First-principles data

rSCAN gives GaAl4N5 (space group I4/m, No. 87) (uniaxial strain ε = +1% along [001]) a theoretical band gap of 4.00 eV.
PBEsol gives Hf2CB (space group I4_1/amd, No. 141) (constrained to the Hf2CN lattice) a resistivity from phonons at 300 K (in the basal plane) of 5.062 μΩ cm, a resistivity from phonons at 300 K (along c) of 9.388 μΩ cm, an electron-phonon coupling constant λ of 0.243 and an electrons' mean free path at 300 K of 18.79 nm.
r2SCAN+SOC predicts that Sr6In2GaSi3 (space group C2) has a volume of 31.2 Å³/atom.
Experiment gives PtTe2 (layered 1T, P-3m1) a band gap of 0.5 eV (monolayer, scanning tunneling spectroscopy). HSE06 predicts that moncheite (platinum ditelluride) (+0.75% shear, axes [1-100] and [11-20]) has a theoretical band gap of 0.00 eV.
In experiments on BP (F-43m), the smallest direct gap is 4.25 eV (film, photo- and electroreflectance). rSCAN predicts that wurtzite boron phosphide (uniaxial strain ε = +1% along [11-20]) has a theoretical smallest direct gap of 2.778 eV.
r2SCAN gives Cu2Ni (space group Cmcm, No. 63) (constrained to the Cu2Al lattice) a resistivity at 300 K of 4.0 μΩ cm.
r2SCAN gives K2YO6Cl (space group Fm-3m, No. 225) (remark: doubtful: two programs disagree under PBEsol; without LO-TO splitting) a highest zone-center phonon of 727 cm-1.
MS2 predicts that CaMgAgY (space group F-43m, No. 216) (under uniaxial strain of +3.6% in the [110] direction, other dimensions fixed) has a density of states within about 0.2 eV of the Fermi level of 0.801 states/eV per atom and a mean Fermi velocity of 4.286 10⁵ m/s.